| Formula | Space group | System | Theory | Remark | Result | lab value |
|---|---|---|---|---|---|---|
| ordered Sc0.75In0.25N | P21/m | - | r2SCAN meta-GGA | - | hole mass (harmonic mean over directions) 0.553 m_e | - |
| 8H-SiC | P63mc | +1.5% biaxial strain in the (0001) plane, other dimensions held | GFN1-xTB (tight binding) | - | hole mass (harmonic mean over directions) 0.883 m_e; energy relative to the unstrained cell 8.049 meV/atom; mean in-plane stress, positive in tension 7.371 GPa | SiC (6H, P63mc): hole mass = 1 m_e (p-type, Hall measurements) |
| CsMnI3 (cesium manganese triiodide) | P63/mmc | - | r2SCAN+rVV10 | - | hole mass (harmonic mean over directions) 1.646 m_e; largest spin moment on one atom 4.453 μB | ordered moment = 3.7 μB (powder, for Mn, neutron diffraction) |
| CsRbSCl6 | P42/mmc | - | DFT (PBEsol) | doubtful | hole mass (harmonic mean over directions) 2.238 m_e | - |
| SnO2 | C2 | -2% biaxial strain in the (001) plane | DFT (PBEsol) | doubtful | hole mass (harmonic mean over directions) 6.293 m_e | - |
| ordered In0.5Ga0.5S0.25Se0.75 | P3m1 | biaxially strained by +2% in the (0001) plane | r2SCAN+D3(BJ) | - | hole mass (harmonic mean over directions) 0.306 m_e; energy relative to the unstrained cell 6.559 meV/atom; mean in-plane stress, positive in tension 1.905 GPa | - |
| Hf2ZrGeO8 | Cmmm | - | r2SCAN meta-GGA | - | hole mass (harmonic mean over directions) 2.022 m_e | - |
| AuBr | P42/ncm | - | PBE+D3 | doubtful | hole mass (harmonic mean over directions) 0.576 m_e | - |